We ran HSE06 on V6Cd3HgAg2Sr4O24 (space group #15) and found that its calculated band gap is 3.7 eV. When AlRuB (space group #63) is calculated with HSE06, the calculated band gap is 0.0 eV. We ran HSE06 on Mg5ZrTa2N8 (space group P-1) and found that its calculated band gap is 1.9 eV. When zircon-type ScPO4 (space group I41/amd) is calculated with DD-r²SCANH, the calculated band gap is 8.2 eV. Experiment gives it an optical gap of 7.5 eV (powder, exciton peak in VUV luminescence excitation spectrum). When AuBiPbS3 (space group #160) is calculated with HSE06, the calculated band gap is 1.3 eV. When SrAl2O7B2 (space group #149) is calculated with HSE06, the calculated band gap is 6.4 eV. We ran DD-r²SCANH with spin-orbit coupling on In3Ru (space group #136) and found that its calculated band gap is 0.6 eV. When inverse perovskite Ba3SiO is calculated with r²SCAN+rVV10, the calculated band gap is 0.4 eV. Experiment gives it a band gap of 0.62 eV (orthorhombic inverse perovskite, ceramic, 300 K, diffuse reflectance). We ran r²SCAN0 on LuCl3 (space group #167) and found that its calculated band gap is 7.3 eV. When Mo7La7O30 (space group #2) is calculated with r²SCAN+U, the calculated band gap is 1.1 eV. When AlSbTe3 (space group #160) is calculated with HSE06+D3, the calculated band gap is 0.8 eV. When NiMg15O16 (space group #123) is calculated with r²SCAN+U, the calculated band gap is 4.4 eV.